DFT results

DFT-PBE run on Pd4S5F3 (Imm2), at 9 GPa finished: mean density of states in a window of roughly ±0.4 eV centred on EF = 0.598 states/eV per atom
BLYP run on 8H-SiC (P63mc) finished: mean atomic volume = 11 Å³ per atom; vs measured: volume 10.34 Å³/atom (8-layer polytype, diffraction)
DFT-HSE06 run on ordered Ge0.25Si0.75 (P-4m2), +2.4% equibiaxial strain in (100) finished: computed Eg^dir = 1.013 eV
PET-OMat-S (machine-learned potential) run on ordered AlAs0.8Sb0.2 (R3m), uniaxially strained by -0.8% along [0001] finished: mean atomic volume = 25 Å³ per atom
HSEsol run on t-selenium finished: computed Eg^dir = 1.126 eV; vs measured: smallest direct gap 1.95 eV (at an unstated temperature)
r2SCAN+D3(BJ) run on Cs2PbCdBr6 (P4/mmm) (remark: doubtful: it includes the strain energy of another functional's geometry) finished: formation energy from the elements = -1.6 eV per atom
GW (G0W0@PBE) run on ScB3N4 (P-43m) finished: computed band gap Eg = 3.9 eV
DFT-r2SCAN run on HfSSe, sheet finished: computed Eg^dir = 1.971 eV
PET-OMAD-S (machine-learned potential) run on ordered Al0.5In0.5Sb (P-4m2) finished: lowest optical phonon frequency at Γ (imaginary shown as negative) = 51.65 cm^-1
DFT-PBE run on germanium diselenide (GeSe2) (I-42d) finished: a-axis lattice constant = 6.065 angstrom, lattice constant c = 9.644 angstrom, density = 4.317 g cm⁻³, mean distance to the closest neighbouring atom = 2.402 angstrom; vs measured: a = 5.731, c = 9.691 Å (powder X-ray diffraction); GeSe2 (amorphous): density 4.22 g/cm³
DFT-PBE run on LuCu6Al6 (Immm), +1.6% equibiaxial strain in (001) finished: longest Cu bond length in the first coordination shell = 2.766 angstrom, out-of-plane strain normal to (001) = -0.828 %
DFT-r2SCAN run on NiAl (R-3m) finished: mean density of states in a window of roughly ±0.2 eV centred on EF = 0.390 states/eV per atom, average electron speed at the Fermi level = 6.488 10⁵ m/s
DFT-PBEsol run on hafnium nitride (HfN) (P63/mmc) finished: incompressibility = 266 GPa; vs measured: HfN (Fm-3m): bulk modulus 260 GPa
DFT-PBEsol run on ordered CaBr1.5Cl0.5 (Pm), +2.4% [001] uniaxial strain, lateral dimensions fixed finished: CBM effective mass = 0.67 m_0
HSE06@PBE run on KLaZr2O6 (Pmm2), at 4 GPa finished: computed band gap Eg = 5.2 eV
DFT-PBEsol run on La2ScAlO6 (I4/m), +1.5% equibiaxial strain in (100) finished: computed Eg^dir = 3.349 eV
DFT-PBE run on MnCoNi6 (R-3m) finished: computed band gap Eg = 0.0 eV
revPBE run on Cu6InSn (P4/mmm), at the lattice parameters of Ag6InSn (remark: doubtful) finished: mean density of states in a window of roughly ±0.2 eV centred on EF = 0.413 states/eV per atom
DFT (LDA) run on zirconium diselenide (ZrSe2) (Pca21) (remark: doubtful: it includes the strain energy of another functional's geometry) finished: formation energy from the elements = -1.3 eV per atom
DFT-r2SCAN run on TaNi (Pm-3m), at the lattice parameters of TaRu (remark: doubtful) finished: longitudinal sound velocity vl (polycrystalline) = 3.786 km s⁻¹, S-wave velocity of the polycrystalline material = 1.460 km s⁻¹, θD from elastic constants = 196.6 K
DFT-PBE run on Rb2Cs2Se3S3 (Cm) finished: incompressibility = 11 GPa
DFT-PBE run on Pd2Ni2GeSi3 (Pm), uniaxially strained by -1.5% along [001] finished: mean atomic volume = 14 Å³ per atom
DFT-PBEsol run on ordered Mg0.8Zn0.2O (I4/m), -2% equibiaxial strain in (001) finished: computed band gap Eg = 3.5 eV
DFT-r2SCAN run on HfTa2Nb2N5 (R3m) finished: mean atomic volume = 11 Å³ per atom